Calculated properties

compound & space group & system & method & remark & result & lab value \\
\hline
NaSnSi & P4/nmm & - & DFT-PBEsol & - & mean density of states in a window of roughly ±0.2 eV centred on E$_{F}$ 0.300 states/eV per atom; unscreened plasma energy averaged over polarisation directions 5.244 eV; in-plane Drude plasma frequency 6.381 eV; intraband plasma frequency ω$_{p}$ (E ∥ c) 1.036 eV; orientation-averaged ρλ product 19.76 10⁻¹⁶ Ω m²; basal-plane resistivity scaling figure of merit (ρ$_{0λ}$) 13.70 10⁻¹⁶ Ω m² & - \\
NiAs-type SnCu & - & external pressure of 4 GPa & DFT-r2SCAN & - & mean density of states in a window of roughly ±0.2 eV centred on E$_{F}$ 0.283 states/eV per atom; average Fermi velocity 11.92 10⁵ m/s; unscreened plasma energy averaged over polarisation directions 8.357 eV; in-plane Drude plasma frequency 8.678 eV; intraband plasma frequency ω$_{p}$ (E ∥ c) 7.674 eV; orientation-averaged ρλ product 9.094 10⁻¹⁶ Ω m² & - \\
Cr3Si-type Nb$_{3}$Os & - & - & DFT-PBE & - & mean density of states in a window of roughly ±0.2 eV centred on E$_{F}$ 0.671 states/eV per atom & - \\
CoCuAl$_{2}$ & Fm$\bar{3}$m & at the lattice parameters of RhCuAl$_{2}$ & DFT-r2SCAN & - & mean density of states in a window of roughly ±0.2 eV centred on E$_{F}$ 0.546 states/eV per atom; average Fermi velocity 4.482 10⁵ m/s; spin polarization ratio near the Fermi energy -58.20 %; maximum local spin moment 0.968 Bohr magnetons & - \\
Ag & Fm$\bar{3}$m & - & SCAN & - & mean density of states in a window of roughly ±0.2 eV centred on E$_{F}$ 0.255 states/eV per atom; average Fermi velocity 14.78 10⁵ m/s & - \\
Cu & Fm$\bar{3}$m & +2.25% (001) biaxial strain & DFT-r2SCAN & - & mean density of states in a window of roughly ±0.2 eV centred on E$_{F}$ 0.286 states/eV per atom; average Fermi velocity 11.38 10⁵ m/s; unscreened plasma energy averaged over polarisation directions 9.205 eV; in-plane Drude plasma frequency 9.217 eV; intraband plasma frequency ω$_{p}$ (E ∥ c) 9.181 eV; orientation-averaged ρλ product 6.639 10⁻¹⁶ Ω m² & unstrained Cu (Fm-3m): plasma energy 8.4 eV (300 K, infrared Drude fit), plasma energy 8.8 eV (Drude fit to optical data), plasma energy 9 eV (approximate, Drude plasma energy) \\
W2Mo & P-3m1 & - & DFT-PBE & - & mean density of states in a window of roughly ±0.2 eV centred on E$_{F}$ 0.502 states/eV per atom; average Fermi velocity 7.730 10⁵ m/s & - \\
purple plague (AuAl$_{2}$) & - & - & DFT-r2SCAN & - & mean density of states in a window of roughly ±0.2 eV centred on E$_{F}$ 0.292 states/eV per atom; average Fermi velocity 11.31 10⁵ m/s & - \\
epsilon-TiH$_{2}$ & I4/mmm & - & DFT-PBEsol & - & mean density of states in a window of roughly ±0.2 eV centred on E$_{F}$ 0.381 states/eV per atom; unscreened plasma energy averaged over polarisation directions 3.181 eV; in-plane Drude plasma frequency 3.115 eV; intraband plasma frequency ω$_{p}$ (E ∥ c) 3.310 eV; orientation-averaged ρλ product 15.06 10⁻¹⁶ Ω m²; basal-plane resistivity scaling figure of merit (ρ$_{0λ}$) 15.80 10⁻¹⁶ Ω m² & - \\
SbGa3P4 & I-42m & - & PBE+D3(BJ) & - & mean density of states in a window of roughly ±0.2 eV centred on E$_{F}$ 0.274 states/eV per atom & - \\
PtCu$_{3}$ & Pm$\bar{3}$m & - & vdW-DF-cx & doubtful & mean density of states in a window of roughly ±0.2 eV centred on E$_{F}$ 0.429 states/eV per atom; average Fermi velocity 5.524 10⁵ m/s & - \\
MoSiAs & P4/nmm & at the lattice parameters of TaSiAs & DFT-PBEsol & - & mean density of states in a window of roughly ±0.2 eV centred on E$_{F}$ 0.608 states/eV per atom & - \\
ScAg$_{2}$Al & Fm$\bar{3}$m & at the lattice parameters of LiAg$_{2}$Al & LAK & - & mean density of states in a window of roughly ±0.2 eV centred on E$_{F}$ 0.334 states/eV per atom; average Fermi velocity 6.209 10⁵ m/s & - \\
bcc Na & - & external pressure of 8 GPa & DFT-r2SCAN & - & mean density of states in a window of roughly ±0.2 eV centred on E$_{F}$ 0.347 states/eV per atom; average Fermi velocity 12.23 10⁵ m/s; unscreened plasma energy averaged over polarisation directions 7.442 eV; orientation-averaged ρλ product 10.60 10⁻¹⁶ Ω m² & Na (Im-3m) at ambient pressure: plasma energy 5.7 eV (Drude fit to optical data) \\
TaRuCo$_{2}$ & P4/mmm & - & optB88-vdW & - & mean density of states in a window of roughly ±0.2 eV centred on E$_{F}$ 1.054 states/eV per atom; average Fermi velocity 3.216 10⁵ m/s & - \\
AuCu3-type YIn$_{3}$ & Pm$\bar{3}$m & -1.5% (001) biaxial strain & DFT-r2SCAN & - & mean density of states in a window of roughly ±0.2 eV centred on E$_{F}$ 0.427 states/eV per atom; unscreened plasma energy averaged over polarisation directions 6.537 eV; in-plane Drude plasma frequency 6.671 eV; intraband plasma frequency ω$_{p}$ (E ∥ c) 6.261 eV; orientation-averaged ρλ product 11.33 10⁻¹⁶ Ω m²; basal-plane resistivity scaling figure of merit (ρ$_{0λ}$) 10.89 10⁻¹⁶ Ω m² & - \\
TiAu$_{2}$In & Fm$\bar{3}$m & - & DFT-PBEsol & - & mean density of states in a window of roughly ±0.2 eV centred on E$_{F}$ 0.592 states/eV per atom; average Fermi velocity 3.941 10⁵ m/s; shear modulus (VRH average) 24.53 GPa; E$_{Hill}$ 69.64 GPa; stiffness matrix element C11 148.1 GPa; stiffness matrix element C12 142.7 GPa & - \\
NbPt$_{2}$ & Immm & - & optB88-vdW & - & mean density of states in a window of roughly ±0.2 eV centred on E$_{F}$ 0.538 states/eV per atom; average Fermi velocity 6.339 10⁵ m/s & - \\
NbZr$_{2}$CN$_{2}$ & I4mm & - & DFT-r2SCAN & - & mean density of states in a window of roughly ±0.2 eV centred on E$_{F}$ 0.295 states/eV per atom & - \\
bcc Rb & - & external pressure of 4 GPa & AM05 & - & mean density of states in a window of roughly ±0.2 eV centred on E$_{F}$ 0.939 states/eV per atom; average Fermi velocity 5.672 10⁵ m/s & - \\
γ-CuTi-type TiAg & - & - & DFT-PBEsol & - & mean density of states in a window of roughly ±0.2 eV centred on E$_{F}$ 0.458 states/eV per atom; average Fermi velocity 3.985 10⁵ m/s; unscreened plasma energy averaged over polarisation directions 4.310 eV; in-plane Drude plasma frequency 4.678 eV; intraband plasma frequency ω$_{p}$ (E ∥ c) 3.457 eV; orientation-averaged ρλ product 17.55 10⁻¹⁶ Ω m² & - \\
TiW2Al & P4/mmm & - & DFT-r2SCAN & - & mean density of states in a window of roughly ±0.2 eV centred on E$_{F}$ 0.612 states/eV per atom; average Fermi velocity 4.398 10⁵ m/s; shear modulus (VRH average) 89.16 GPa; E$_{Hill}$ 231.2 GPa; stiffness matrix element C11 266.3 GPa; stiffness matrix element C12 168.7 GPa & - \\
hcp La & - & (10$\bar{1}$0) biaxial strain, ε$_{∥}$ = -2.25%, ε$_{⊥}$ = 0 & DFT-PBE & - & mean density of states in a window of roughly ±0.2 eV centred on E$_{F}$ 1.830 states/eV per atom & - \\
HfN & Fm$\bar{3}$m & at the lattice parameters of HfC & PBE+SOC & - & mean density of states in a window of roughly ±0.2 eV centred on E$_{F}$ 0.333 states/eV per atom; average Fermi velocity 9.917 10⁵ m/s & - \\